DFT results

Task: estimate the MACE-MPA-0 (machine-learned potential) result for Si5CGe4 [I-4m2] (at 3 GPa).
Answer: volume per atom 18.5 A^3/atom

Q: What does DFT (PBEsol) give for tetragonal Y$_2$Sc$_2$CSn$_2$ [I4/mmm, tetragonal]?
A: The volume per atom is 22.3 A^3/atom.

Q: What does DFT (PBEsol) give for triclinic Sr$_2$Al$_4$Te$_5$Se$_3$ [P1, triclinic]?
A: The volume per atom is 29.7 A^3/atom.

Task: estimate the r2SCAN meta-GGA result for HfAu4Ag [C2/m].
Answer: volume per atom 18.1 A^3/atom

Task: estimate the HSE06 hybrid DFT result for tetragonal HfZrCN [I4$_1$md, tetragonal].
Answer: volume per atom 12.2 A^3/atom

Q: What does r2SCAN meta-GGA give for Cs3KRb2Au3Br3 [Cm]?
A: The volume per atom is 44.2 A^3/atom.

Task: estimate the PET-OMat-S (machine-learned potential) result for triclinic CaGe$_2$O$_5$ (+2% biaxial strain in the (100) plane).
Answer: volume per atom 12.2 A^3/atom
When unstrained CaGe2O5 (P-1) is measured, the volume is 11.35 Å³/atom (diffraction).

Task: estimate the DFT (PBEsol) result for tetragonal YTi$_2$TaO$_8$ [I$\bar{4}$m2, tetragonal].
Answer: volume per atom 12.3 A^3/atom

Q: What does OFR2 give for trigonal K$_2$La$_2$SSe$_3$ [P3m1, trigonal]?
A: The volume per atom is 30.5 A^3/atom.

Task: estimate the mBEEF result for orthorhombic La$_2$MnCoSi$_6$ [Amm2, orthorhombic].
Answer: volume per atom 16.7 A^3/atom

Task: estimate the DFT (PBEsol) result for cubic MgTiIrAl [F$\bar{4}$3m, cubic].
Answer: volume per atom 14.8 A^3/atom

Q: What does PET-OMAD-S (machine-learned potential) give for rhombohedral Ti$_4$MoV$_3$C$_4$ [R3m, rhombohedral]?
A: The volume per atom is 11.9 A^3/atom.